Simulation summary

1. Br1 Cl2 Rb1 Sr1 [P4/mbm], (1 0 0)-oriented surface, film thickness 11.4 Å: MVS calculated band gap Eg 5.74 eV
2. Ag2 Au1 Pt1 [R-3m], (11-20)-oriented surface, film thickness 8.4 Å: r²SCAN+rVV10 (remark: doubtful) D(E) averaged from about 0.2 eV below to about 0.2 eV above EF 0.580 states/eV per atom
3. Ca1 F5 Ti1 [C2/c]: HISS calculated energy gap between occupied and unoccupied states 4.887 eV, largest single-site spin moment (m_max) 0.769 Bohr magnetons
4. chalcopyrite CdSiAs2 [I-42d], Sc substituting for Cd, 1 in 8: DFT-HSE06 (remark: doubtful: the moment doesn't fit the electron count, so bands are partly filled on this k-mesh) calculated largest Eg near the Fermi energy 1.221 eV, calculated energy gap between occupied and unoccupied states 0.000 eV, total magnetic moment per cell 0.750 Bohr magnetons, largest single-site spin moment (m_max) 0.361 Bohr magnetons [experiment: undoped CdSiAs2 (I-42d): band gap 1.6 eV]
5. As2 Cd1 Sr2 [Cmc21], (1 0 0)-oriented surface, film thickness 4.4 Å: DFT-r2SCAN EA 2.65 eV
6. As3 Bi2 Ga12 In6 Sb13 [P31m], intermediate defect pair: PBEsol+D3(BJ) calculated energy gap between occupied and unoccupied states 0.000 eV
7. Cs1 S2 Sc1 [R3m], (11-20)-oriented surface, film thickness 5.7 Å: DFT-r2SCAN ionisation energy 4.03 eV
8. Ba1 O9 Pb2 Sc4 [R-3m]: MACE-MPA-0+D3(BJ) (machine-learned potential) (remark: doubtful: the cell and its end members may not have kept one structure) formation energy referenced to the R-3m phases of Ba3Sc4O9 and Pb3Sc4O9 -32.16 meV atom⁻¹
9. At1 H4 N1 [P-43m]: DFT-PBEsol c44 7.58 GPa, Poisson's ratio (Voigt–Reuss–Hill average) 0.272, longitudinal sound velocity vl (polycrystalline) 2.494 km/s, isotropic aggregate VS 1.397 km/s, Debye temperature from elastic constants 193.2 K
10. SrCaAl4O8 [Imm2], neutral O vacancy (site 3 of 3), 42-atom cell, from the pure elements: DFT-r2SCAN E_f 6.59 eV
11. Hg1 Mg7 S2 Te6 [Pm]: DFT (LDA) (remark: doubtful: it includes the strain energy of another functional's geometry) ΔHf -0.87 eV/atom
12. Cs1 Li1 Pb1 Se2 [C2/m], (0 1 0)-oriented surface, film thickness 9.0 Å: HSE03+SOC calculated minimum direct band gap 2.223 eV
13. Mg2 Pd3 Zn1 [P4/mmm], (1 0 1)-oriented surface, film thickness 11.4 Å: DFT-PBEsol surface formation energy 1.67 J/m2
14. Cs2PdBi2 [C2/c], K substituting for Cs (18-fold site), 1 in 12: DFT-PBEsol substitution energy E_sub 0.27 eV
15. Al3 Cr1 [I4/mmm], Sb_Cr, 1/8 substitution: DFT-HSE06 substitution energy E_sub 2.49 eV
16. Heusler FeCo2Ge, Mo_Fe, 1/8 substitution: DFT-PBEsol substitution energy E_sub 0.89 eV
17. In1 Lu1 Se1 Te1 [Cm]: DFT-HSE06 (remark: doubtful: the cell and its end members may not have kept one structure) formation energy referenced to the R3m phases of LuInSe2 and LuInTe2 4.191 meV atom⁻¹
18. Br5 Cs2 Nb1 S1 [I4mm], P_S, 1/4 substitution: DFT-PBEsol total magnetic moment per cell 1 Bohr magnetons, largest single-site spin moment (m_max) 0.307 Bohr magnetons
19. Br2 Cs1 Li1 [Immm]: DFT (LDA) ΔHf -1.93 eV/atom
20. Ga1 Mg1 Sc1 [Pnma], (0 1 0)-oriented surface, film thickness 8.7 Å: DFT-r2SCAN surface formation energy 1.37 J/m2
21. cinnabar-type CdTe: sX-LDA calculated largest Eg near the Fermi energy 0.738 eV, calculated energy gap between occupied and unoccupied states 0.738 eV [experiment: CdTe (F-43m): band gap 1.44 eV (298 K)]
22. Rb2Tl3AgO2S [Pmm2]: MACE-MPA-0 (machine-learned potential) (remark: doubtful: the cell and its end members may not have kept one structure) formation energy referenced to the P4/mmm phases of Rb5AgO2S and Tl5AgO2S -16.94 meV atom⁻¹
23. Ga1 In1 S1 Te1 [Pm], V_In^0 (next to 1 In and 3 Te), 32-atom supercell: DFT-r2SCAN largest single-site spin moment (m_max) 0.125 Bohr magnetons
24. C1 Ga1 Ti3 [C2/m], Mg_Ti (next to 1 C), 1/18 substitution: r²SCAN+rVV10 substitution energy E_sub 1.25 eV